DFT results

MACE-MPA-0 (machine-learned potential) gives MnFe₅Ni₂ (space group Pmmm, orthorhombic) an E_f of 0.03 eV/atom.
SevenNet-0 (machine-learned potential) gives CaLaSeS (space group P4mm, tetragonal) a wavenumber of the lowest-lying optical phonon at the Brillouin zone centre (negative if imaginary) of 37.51 cm-1.
evGW0@r²SCAN gives Ca2Ga2O5 (space group Ima2) (-1% biaxial strain in the (001) plane) a computed Eg^dir of 4.712 eV.
GGA-PBEsol gives CsSbH (space group C2/m, monoclinic) a Debye temperature from elastic wave velocities of 113.6 K.
GGA-PBE gives Ho₂NdNiAl₁₁ (space group Imm2, orthorhombic) a volume per atom of 19.3 A^3/atom.
rSCAN gives Pd2Si (space group P63/mmc) a volume per atom of 14.1 A^3/atom. Experimentally, Pd2Si (P-62m) has a volume of 13.94 Å³/atom (diffraction).
GGA-PBEsol predicts that CuIn₂SbSe₂ (space group I4̄m2, tetragonal) (remark: without LO-TO splitting) has a highest-frequency Γ mode without LO–TO splitting of 199 cm-1.
r²SCAN gives Ti3Ru4 (space group I4/mmm) a density of states within about 0.2 eV of the Fermi energy of 1.023 states/eV per atom.